Simulation summary

GGA-PBEsol gives Cr2Sn (#139) a volume of 14 Å³ per atom.
DFT-LDA predicts that SnPb2O4 (#1) (ε_biax = +3% in the (001) plane) has a volume of 17 Å³ per atom.
PET-OMat-S (machine-learned potential) predicts that RbKCaSnO4 (#10) has a volume of 16 Å³ per atom.
r²SCAN gives Ca2CdSe3 (#71) a volume of 27 Å³ per atom.
MACE-MPA-0 (machine-learned potential) gives PbSc2HfO6 (#146) a volume of 13 Å³ per atom.
rigid-ion Morse (force field) gives Sr2GeO4 (#139) a volume of 13 Å³ per atom.
GGA-PBEsol gives ordered Ba1.5Sr0.5HfS4 (#5) a volume of 29 Å³ per atom.
GGA-PBEsol gives La2Ir2Ni (Immm) (+4.5% biaxial strain in the (001) plane) a volume of 21 Å³ per atom.
r²SCAN gives NbRhSi (#216) a volume of 17 Å³ per atom. When NbRhSi (Pnma) is measured, the volume is 14.48 Å³/atom (diffraction).
PET-OMat-S (machine-learned potential) gives delafossite CuAlO2 (#166) a volume of 10 Å³ per atom. Experiment gives it a volume of 10.04 Å³/atom (diffraction).
r2SCAN+SOC predicts that Sc3SeS (#10) has a volume of 21 Å³ per atom.
HSE predicts that Al3B2As5 (Imm2) has a volume of 19 Å³ per atom.